With r2SCAN, we obtain for the (421) surface of Co5Ni2 in C2/m a workfunction of 4.42 eV.
Calculations on the (100) surface of CaMgAg2Bi2 in P2_1/m with r²SCAN+rVV10 yield a workfunction of 3.43 eV.
Calculations on the (001) surface of TlNiO3 in Pnma with r2SCAN yield a workfunction of 6.08 eV.
Calculations on the (201) surface of YPaIr in Pnma with r2SCAN yield a workfunction of 3.35 eV.
Calculations on the (110) surface of MnTh2N3 in Immm with r2SCAN yield a workfunction of 2.75 eV.
With r2SCAN, we obtain for the (10-12) surface of C14 NbMn2 a workfunction of 3.91 eV.
Calculations on the (110) surface of YReN3 in Pnma with r2SCAN yield a workfunction of 4.93 eV.
With r2SCAN, we obtain for the (120) surface of orthorhombic CoTe2 in Pnnm a workfunction of 4.87 eV.
Calculations on the (10-11) surface of HfCo3 in R-3m with r2SCAN yield a workfunction of 3.82 eV.
Calculations on the (210) surface of Mn2CoBe in P4_2/mnm with r2SCAN yield a workfunction of 4.03 eV.
With r2SCAN, we obtain for the (213) surface of MnAl3 in I4/mmm a workfunction of 4.25 eV.
With r²SCAN+rVV10, we obtain for the (101) surface of InSe in I4_1/a a workfunction of 4.92 eV. When InSe (R3m) is measured, the work function is 4.5 eV ((001) face, XPS secondary-electron cutoff).